Calculated properties

Sc4Y2O9 (R3), N substituting for O (site 3 of 5), 5.56% N; PBE0 (remark: doubtful); computed largest spacing between adjacent energy levels near the Fermi level 3.462 eV
Zr3CN2 (P-3m1), neutral B interstitial, 24-atom cell, from the pure elements; PBEsol; formation energy 3.34 eV
WRe (Cmmm), manganese substitutional on tungsten, dopant: Mn, 25%; PBEsol; density of states N(E) averaged over approximately E_F ± 0.4 eV 0.835 states/eV per atom; spin polarization near E_F 9.06 %; net magnetic moment of the simulation cell (spin only) 2.588 μ_B; largest on-site spin moment 2.500 μ_B
Cr₂S₃ (R-3); PBE0; computed largest spacing between adjacent energy levels near the Fermi level 1.989 eV; computed gap between the highest occupied and lowest unoccupied levels 1.989 eV; largest on-site spin moment 2.881 μ_B [experiment: band gap = 0.98 eV (powder, UV-Vis absorption), ordered moment = 1.36 μB (β, for Cr, 4.2 K, Cr II site)]
B1 LiCl, (110) slab, 20.0 Å thick film; HSE06@PBE; IP 7.78 eV
CsCl-type YRh, (110) slab, 19.1 Å thick film; PBE (remark: doubtful: it includes the strain energy of another functional's geometry); E_surf 1.21 J/m^2
Pt₂AgZn (Pmmm), neutral platinum antisite on the zinc site, biaxially strained by +1% in the (100) plane (tetragonal {100}), cell of 32 atoms, relative to the elemental phases; r²SCAN (remark: doubtful: it includes the strain energy of another functional's geometry); formation energy 1.24 eV
GeSi₂N₄ (Cc), neutral silicon vacancy (site 2 of 2), supercell of 28 atoms; PBEsol; average outward relaxation of the first-neighbor shell around the defect 0.168 Å; maximum atomic displacement in the host lattice 0.265 Å